First-principles data

PBEsol gives Ti8Ir (I4/mmm) (at 12 GPa) a volume of 14.7 Å³ per atom.

PBEsol gives ScSnN (#187) (P = 10 GPa) a volume of 15.4 Å³ per atom.

PBEsol+SOC predicts that Co2Pt2PdNi (#99) (ε_biax = +1.5% in the (001) plane, all other strains zero) has a density of states within about 0.2 eV of the Fermi level of 1.199 states/eV per atom, a largest spin moment on one atom of 1.916 μB and a largest orbital moment on one atom, in size of 0.100 μB.

r2SCAN+D3(BJ) predicts that Sb2As2Te3 (#6) has a lattice constant a of 7.158 Å, a lattice constant b of 4.148 Å, a lattice constant c of 13.82 Å, a density of 6.385 g/cm³, a mean distance to the nearest neighbour of 2.833 Å and a β of the conventional cell of 100.4 °.

r2SCAN+D3(BJ)-ATM predicts that Zr2Pt2GaBi (#122) (-1% (110) biaxial strain) has a volume of 20.9 Å³ per atom.

LDA gives C4H6I2N2Zn (#63) (P = 2 GPa) a theoretical smallest direct gap of 3.459 eV.

r2SCAN gives Ca3Bi3As2PS3 (#8) a volume of 25.6 Å³ per atom.

GAM predicts that Sc3Nb3Rh4In6 (#38) has a density of states within about 0.4 eV of the Fermi level of 0.744 states/eV per atom.

PBEsol predicts that BaZrPbO5 (#15) (+0.5% (100) biaxial strain) has a theoretical smallest direct gap of 1.105 eV.

PBEsol gives AgBiOSe (#129) a theoretical band gap of 0.33 eV. Experiment gives it a band gap of 0.95 eV (powder, diffuse reflectance).

PET-OMat-S (machine-learned potential) gives MoMnGe (#189) (remark: doubtful: it relaxed to a cell whose proportions differ from the given one's by over 8%) an elastic constant C44 of 104.2 GPa, a Poisson's ratio (Hill average) of 0.260, a longitudinal speed of sound in a polycrystal of 4.422 km/s, a transverse speed of sound in a polycrystal of 2.518 km/s and an elastic Debye temperature of 344.7 K.

r2SCAN gives Ca4AgSnN2 (#38) a formation energy of -0.80 eV per atom.